With PET-MAD-S 1.6 (machine-learned potential), we obtain for tetragonal SrSnO3 (I4/mcm) a V/N of 13.3 Å^3/atom. Experimentally, SrSnO3 (Pnma) has a volume of 13.07 Å³/atom (diffraction).
Calculations on tetragonal ordered Na₀.₅Li₀.₅ScS₂ (No. 123) with rev-vdW-DF2 yield a V/N of 18.2 Å^3/atom.
With PBE, we obtain for Mg2Hg3Zn3S8 (P3m1) (+1% biaxial strain in the (0001) plane) a V/N of 23.7 Å^3/atom.
Calculations on rhombohedral Li₂BiNbO₆ (No. 146) with revPBE yield a V/N of 12.0 Å^3/atom.
With MACE-MPA-0 (machine-learned potential), we obtain for NbC (P3m1) (remark: doubtful: it relaxed to a cell whose proportions differ from the given one's by over 8%) a V/N of 12.9 Å^3/atom. In experiments on NbC (Fm-3m), the volume is 11.16 Å³/atom (diffraction).
Calculations on rhombohedral NiO (No. 166) (under uniaxial strain of +2% in the [112̄0] direction) with PET-OMat-S (machine-learned potential) yield a V/N of 9.5 Å^3/atom. In experiments on unstrained NiO (Fm-3m), the volume is 9.12 Å³/atom (diffraction).
With PET-OMat-S (machine-learned potential), we obtain for cubic MnAu (No. 221) (under uniaxial strain of +0.5% in the [001] direction) a V/N of 16.6 Å^3/atom.
Calculations on rhombohedral In₅Al₂Sb₇ (No. 160) with MACE-MPA-0 (machine-learned potential) yield a V/N of 34.3 Å^3/atom.
With PBE+D3(BJ), we obtain for hexagonal NbWS₄ (No. 187) (under uniaxial strain of -1% in the [112̄0] direction) a V/N of 17.9 Å^3/atom.
Calculations on monoclinic SiAl₅ (No. 12) with SevenNet-0 (machine-learned potential) yield a V/N of 16.2 Å^3/atom.
With PBEsol, we obtain for hexagonal CaCuP (No. 194) (under uniaxial strain of -1.5% in the [0001] direction) a V/N of 17.7 Å^3/atom.
Calculations on tetragonal RuNiSi₄ (No. 123) with SevenNet-l3i5 (machine-learned potential) (remark: doubtful: it relaxed to a cell whose proportions differ from the given one's by over 8%) yield a V/N of 14.2 Å^3/atom.
With PBE, we obtain for tetragonal SnWO₅ (No. 107) a V/N of 19.1 Å^3/atom.
With r²SCAN, we obtain for tetragonal ordered Hf₀.₅Zr₀.₅O₂ (No. 115) ((001)-plane biaxial strain: +0.8%) a V/N of 11.3 Å^3/atom.
Calculations on orthorhombic ordered Sn₀.₇₅Ge₀.₂₅O₂ (No. 65) (under uniaxial strain of +1% in the [010] direction) with PBEsol yield a V/N of 11.6 Å^3/atom.
Calculations on orthorhombic BaPbZr₂O₆ (No. 25) ((001)-plane biaxial strain: +2%) with LAK yield a V/N of 15.6 Å^3/atom.
With LDA, we obtain for rhombohedral VGe₂Sb (No. 160) ((0001)-plane biaxial strain: +2.4%) a V/N of 19.4 Å^3/atom.
With SevenNet-l3i5 (machine-learned potential), we obtain for YSc2InN4 (I-4m2) (+1.5% biaxial strain in the (001) plane) a V/N of 13.1 Å^3/atom.
With PET-MAD-S 1.6 (machine-learned potential), we obtain for hexagonal Hf₄AlN₃ (No. 194) a V/N of 13.6 Å^3/atom.
Calculations on rhombohedral TiVO₃ (No. 161) with SevenNet-0 (machine-learned potential) yield a V/N of 10.9 Å^3/atom.
Calculations on hexagonal diamond (C) with LAK yield a V/N of 5.7 Å^3/atom. When it is measured, the volume is 5.66 Å³/atom (diffraction).
Calculations on Ag2CuSn (Pm) (-0.8% uniaxial strain along [010]) with PBE yield a V/N of 17.9 Å^3/atom.
With PBE, we obtain for hexagonal CoAg (No. 194) (ferromagnetic (112̄0) sheets with alternating magnetization) a V/N of 14.5 Å^3/atom.
With PBE, we obtain for monoclinic In₄Ga₂PAs₅ (No. 5) ((001)-plane biaxial strain: +0.75%) a V/N of 27.5 Å^3/atom.